First-principles data

Within PET-OMat-S (machine-learned potential), Ti$_{5}$S$_{4}$ in #87 is found to have an energy of formation of -1.3 eV per atom. InGa$_{4}$PAs$_{4}$ in #160 was studied in vdW-DF3-opt1 (remark: doubtful: it includes the strain energy of another functional's geometry), where its energy of formation equals -0.3 eV per atom. Within DFT-HSE06, SrPO$_{3}$F in #14 is found to have an energy of formation of -3.0 eV per atom. Within PBEsol+D3, Mg$_{2}$Cd$_{5}$HgS$_{8}$ in #42 (remark: doubtful: it includes the strain energy of another functional's geometry) is found to have an energy of formation of -0.9 eV per atom. A two-dimensional (2D) nanosheet of In$_{4}$Al$_{3}$GaS$_{6}$Se$_{2}$ was studied in DFT (LDA) (remark: doubtful: it includes the strain energy of another functional's geometry), where its energy of formation equals -0.7 eV per atom. Within BEEF-vdW, ScIn$_{2}$Te$_{4}$ in #74 (remark: doubtful: it includes the strain energy of another functional's geometry) is found to have an energy of formation of -0.6 eV per atom. Within PET-OMat-S (machine-learned potential), Ag4CuAuV2Te8 in I-4m2 is found to have an energy of formation of -0.2 eV per atom. Within PET-OMAD-S (machine-learned potential), Au$_{4}$In$_{5}$Sn$_{3}$ in #121 is found to have an energy of formation of -0.2 eV per atom. In the lab, Ba2TiO4 (P21/c) shows a formation enthalpy of -2243 kJ/mol, or -3.321 eV per atom. Ba2TiO4 in P21/c was studied in SevenNet-l3i5 (machine-learned potential), where its energy of formation equals -3.0 eV per atom. CaZnGe in #187 was studied in MACE-MPA-0 (machine-learned potential), where its energy of formation equals -0.5 eV per atom. Within DFT-r2SCAN, Ru$_{2}$Rh$_{3}$Pt$_{4}$ in #12 is found to have an energy of formation of 0.0 eV per atom. Within DFT (LDA), Ba2Se3 in Cmc21 (remark: doubtful: it includes the strain energy of another functional's geometry) is found to have an energy of formation of -1.8 eV per atom. Si$_{7}$C$_{2}$Ge$_{5}$ in #5 was studied in MACE-MPA-0+D3(BJ) (machine-learned potential), where its energy of formation equals 0.2 eV per atom. Fe$_{2}$Pt$_{3}$Al in #65 was studied in DFT-PBEsol, where its energy of formation equals -0.5 eV per atom. Within rVV10, Ge$_{4}$Sb$_{4}$S$_{5}$Te$_{5}$ in #8 is found to have an energy of formation of -0.2 eV per atom. Within DFT-HSE06, Fe2Au4Pd3 in C2/m is found to have an energy of formation of -0.2 eV per atom. Cu$_{2}$In$_{2}$Sb in #12 was studied in DFT-r2SCAN (remark: doubtful: it includes the strain energy of another functional's geometry), where its energy of formation equals 0.1 eV per atom. Sn$_{2}$GeTeSe$_{3}$ in #8 was studied in DFT (LDA), where its energy of formation equals -0.2 eV per atom. IrSiTe in #14 was studied in WC (remark: doubtful: it includes the strain energy of another functional's geometry), where its energy of formation equals -0.5 eV per atom. Within AM05, Hf$_{3}$Te in #82 (remark: doubtful: it includes the strain energy of another functional's geometry) is found to have an energy of formation of -0.4 eV per atom. Pb$_{3}$Sn$_{3}$S$_{4}$TeSe in #8 was studied in MS-B86bl (remark: doubtful: it includes the strain energy of another functional's geometry), where its energy of formation equals -0.3 eV per atom. Tl$_{4}$ZnHgSn$_{2}$S$_{8}$ in #3 was studied in DFT-PBEsol, where its energy of formation equals -0.4 eV per atom. Within optB88-vdW, AuInSn in P42/mmc is found to have an energy of formation of -0.2 eV per atom. Within r2SCAN+rVV10+SOC, a sheet of HfSn3S5Se3 in Pm (1 layer) is found to have an energy of formation of -0.7 eV per atom. V$_{4}$CuNi$_{3}$ in #42 was studied in DFT-r2SCAN, where its energy of formation equals -0.1 eV per atom. TiNbAu in #129 was studied in DFT-HSE06 (remark: doubtful: it includes the strain energy of another functional's geometry), where its energy of formation equals -0.3 eV per atom. Within vdW-DF-C09, CaC$_{12}$ in #191 is found to have an energy of formation of 0.1 eV per atom. Within PET-OMat-S (machine-learned potential), ZnCd$_{3}$Hg$_{6}$S$_{2}$Te$_{8}$ in #8 is found to have an energy of formation of -0.3 eV per atom. ScNbGe in I4/mmm was studied in DFT-r2SCAN, where its energy of formation equals -0.7 eV per atom. Within DFT-r2SCAN, AgHg2BSe4 in I-4 is found to have an energy of formation of -0.2 eV per atom. In experiments on NiAl3 (Pnma), the formation enthalpy is -0.39 eV/atom (orthorhombic, 298 K). Within DFT-PBEsol, D011 NiAl$_{3}$ is found to have an energy of formation of -0.4 eV per atom. Experimentally, MgB2 (P6/mmm) has a formation enthalpy of -13.3 kcal/mol (298 K). Within SevenNet-l3i5 (machine-learned potential), AlB2-type MgB2 in P6/mmm is found to have an energy of formation of -0.1 eV per atom.